{"compound": "rhombohedral ordered Cd₀.₄Zn₀.₆S₀.₂Te₀.₈", "space_group": "R3m", "method": "HSE06", "computed band gap [eV]": 1.07}
{"compound": "Hf3SSe2Te3", "space_group": "P3m1", "system": "-1.6% biaxial strain in the (0001) plane", "method": "r²SCAN+rVV10", "density of states within about 0.2 eV of the Fermi level [states/eV per atom]": 0.185, "energy relative to the unstrained cell [meV/atom]": 4.929, "mean in-plane stress, positive in tension [GPa]": -1.753}
{"compound": "orthorhombic ordered GaP₀.₂₅As₀.₇₅", "space_group": "Amm2", "method": "B3PW91", "computed band gap [eV]": 1.84, "lab value": "GaP0.25As0.75 (alloy, F-43m): band gap 1.72 eV (film, photoluminescence)"}
{"compound": "monoclinic PtSi₂O₄", "space_group": "P2₁/c", "method": "rev-vdW-DF2", "formation energy [eV per atom]": -1.64}
{"compound": "TiW3Co8", "space_group": "P3m1", "method": "PBEsol", "density of states within about 0.4 eV of the Fermi level [states/eV per atom]": 1.483, "spin polarisation near the Fermi level [%]": -1.23, "largest spin moment on one atom [μB]": 0.131}
{"compound": "trigonal Co₂AlSi₂ (cobalt aluminum silicide)", "space_group": "P3̄m1", "method": "LDA", "volume [Å³ per atom]": 11.8}
{"compound": "monoclinic ScVTa₂O₈ (scandium vanadium tantalum oxide)", "space_group": "P2", "system": "(001) plane strained biaxially by +1.5%", "method": "r2SCAN", "net magnetic moment [μB per atom]": 0.17}
{"compound": "TiAg", "space_group": "R-3m", "method": "EAM (force field)", "volume [Å³ per atom]": 17.7, "lab value": "TiAg (P4/mmm): volume 17.17 Å³/atom (diffraction)"}
{"compound": "monoclinic B₂S₂O₉", "space_group": "C2", "method": "HSE06+D3", "mean electron effective mass [electron masses]": 0.60}
{"compound": "LaY2ScP4", "space_group": "Imma", "system": "Imma order with 46% unlike pairs", "method": "SG4", "remark": "doubtful: it includes the strain energy of another functional's geometry", "energy relative to the P2/m order [meV/atom]": -0.074}
{"compound": "monoclinic C₈H₂Cl₄O₄", "space_group": "C2/m", "system": "at p = 4.5 GPa", "method": "rVV10", "volume [Å³ per atom]": 11.9}
{"compound": "orthorhombic BaBi₂S₄ (barium bismuth sulfide)", "space_group": "Cmcm", "method": "LDA", "remark": "doubtful: it includes the strain energy of another functional's geometry", "formation energy [eV per atom]": -0.98}
{"compound": "orthorhombic Ca₃FeN₃ (calcium iron nitride)", "space_group": "Cmcm", "method": "PBEsol", "net magnetic moment [μB per atom]": 0.32}
{"compound": "TiCoSi", "space_group": "Pnma", "system": "-1% uniaxial strain along [100]", "method": "PBEsol", "reflectance at 589 nm [%]": 56.62, "refractive index at 589 nm": 3.589, "extinction coefficient at 589 nm": 3.469, "refractive index at 193 nm": 1.715, "extinction coefficient at 193 nm": 1.833}
{"compound": "In3GaSe3S", "space_group": "R3m", "method": "r²SCAN+D3(BJ)", "formation energy [eV per atom]": -0.67}
{"compound": "monoclinic intermetallic Mg₃Pb₃Cu₄In₄", "space_group": "Cm", "system": "Cm-type order, 88% pairs of dissimilar atoms", "method": "LDA", "density of states within about 0.4 eV of the Fermi level [states/eV per atom]": 0.344}
{"compound": "K2CdCl4", "space_group": "C2/m", "method": "HSE06+BSE", "binding energy of the lowest direct exciton [eV]": 0.985, "energy of the lowest bright exciton [eV]": 4.425, "refractive index at 589 nm with excitons": 1.810}
{"compound": "monoclinic MoSSe", "space_group": "Pm", "method": "HSE06", "computed band gap [eV]": 1.24, "lab value": "MoSSe (P3m1): band gap 1.96 eV (film, 1 layer, 13 K, scanning tunnelling spectroscopy)"}
{"compound": "trigonal ZrSeTe", "space_group": "P3m1", "method": "LAK", "computed band gap [eV]": 0.00}
{"compound": "SnGeSe4", "system": "sheet", "method": "PBEsol+D3", "ionization potential [eV]": 5.70}
{"compound": "monoclinic La₂ScAlO₆ (lanthanum scandium aluminum oxide)", "space_group": "C2/m", "method": "GW (G₀W₀@r²SCAN)", "computed band gap [eV]": 5.63}
{"compound": "orthorhombic intermetallic La₂Ag₃Al", "space_group": "Fmmm", "system": "applied [001]–[010] shear of +2.25%", "method": "HSE06", "computed band gap [eV]": 0.00}
{"compound": "monoclinic ordered Cd₀.₆Zn₀.₄Te₀.₈Se₀.₂", "space_group": "Cm", "method": "vdW-DF", "mean electron effective mass [electron masses]": 0.07}
{"compound": "orthorhombic CS₂", "space_group": "Pnma", "method": "mTASK", "remark": "doubtful", "mean electron effective mass [electron masses]": 1.77}